Q: What does r²SCAN+rVV10 give for a neutral S monovacancy (site 6 of 7) in Mo₃ReS₇Te (space group Pm) (calculated in a cell of 24 atoms)?
A: The mean outward shift of the defect site's first shell of neighbours is -0.024 Å and the largest shift of a host atom is 0.047 Å.

Q: What does r²SCAN+D3(BJ) give for demicheleite-(Cl) (BiSCl) (space group Pnma)?
A: The lattice constant a is 7.808 Å, the lattice constant b is 3.989 Å, the lattice constant c is 9.921 Å, the density is 5.944 g/cm³, the mean distance to the nearest neighbour is 2.712 Å and the mean distance from S to its 3 nearest neighbours is 2.679 Å.
Measurements on BiSCl (Pnma) find a = 7.751, b = 3.995, c = 9.992 Å (diffraction, on the paper's own axes) and a density of 6.04 g/cm³ (298 K, X-ray).

Task: estimate the r2SCAN result for BiNb₃ (space group Pm3̄n).
Answer: lattice constant a 5.351 Å, density 10.57 g/cm³, mean distance to the nearest neighbour 2.755 Å and mean distance from Bi to its 12 nearest neighbours 2.991 Å
Experiment gives BiNb3 (Pm-3n) a = 5.32 Å (β-W type, high-pressure phase).

Task: estimate the PBEsol result for the HfO₂(100) surface (space group P4₂/nmc) (slab thickness = 3.6 Å) (remark: doubtful: the cells may differ in a second way, such as a distortion that only some of them made, so their differences needn't come from the stated change).
Answer: calculated band gap 3.93 eV
Experiment gives bulk HfO2 (monoclinic, P21/c) a band gap of 5.7 eV.